Calculated properties

| formula | symmetry | system | theory | remark | result | measured |
|---|---|---|---|---|---|---|
| ZrV5CN5 | P3m1 | - | PET-MAD-S 1.6 (machine-learned potential) | - | elastic tensor component C44 148.6 GPa; Poisson's ratio (Hill) 0.231; speed of sound (longitudinal, polycrystalline) 8.897 km/s; vt (polycrystal) 5.261 km/s; Debye temperature from elastic wave velocities 829.8 K | - |
| bismuth ruthenium vanadium oxide (Bi2RuVO6) | P4/mmm | - | r²SCAN | doubtful: the run may have ended in a false, metastable or unconverged electronic or spin state | total magnetic moment per atom 0.00 μ_B/atom | - |
| wurtzite GaSb | P63mc | at 4 GPa | HSE | - | calculated Eg 0.91 eV | GaSb (P63mc): band gap 0.84 eV (nanostructure, monochromated valence EELS onset) |
| cesium lithium oxide (CsLiO) | P63/mmc | - | GGA-PBE | - | mean atomic volume 18.1 Å3/atom | - |